spinel MnSc2Se4 | r2SCAN meta-GGA | largest atomic spin magnetic moment: 4.388 μ_B [observed: ordered moment = 3.57 μB (for Mn, 1.25 K, neutron powder diffraction)]